Crystal	Symmetry	Method	Remark	Heat of formation [eV per atom]	measured
double perovskite Ba₂MgWO₆	-	optB86b-vdW	-	-3.0	-
NZP-type RbTi₂(PO₄)₃	-	r2SCAN+D3	-	-2.8	-
Hg2 O4 S1	P2/c, no. 13	r2SCAN, corrected for spin-orbit coupling	-	-1.0	formation enthalpy = -743.1 kJ/mol (monoclinic, 298 K)
demicheleite-(I) (BiSI)	-	revTPSS	-	-0.5	formation enthalpy = -121.7 kJ/mol (powder, 298 K, EMF of concentration cells)
calcite CaCO3	R-3c	SCAN	-	-2.5	formation enthalpy = -1206.9 kJ/mol (calcite)
Bi1 Cl1 Te1	P6₃mc, no. 186	HSE06	-	-0.6	formation enthalpy = -165.2 kJ/mol (298 K, from decomposition vapour pressure data)
Br5 Pb2 Rb1	I4/mcm, no. 140	rev-vdW-DF2	-	-1.2	-
demicheleite-(Cl) (BiSCl)	-	BLYP	it relaxed far from the starting structure	-0.7	formation enthalpy = -208 kJ/mol (give or take 0.023, at 298 K, from decomposition pressures)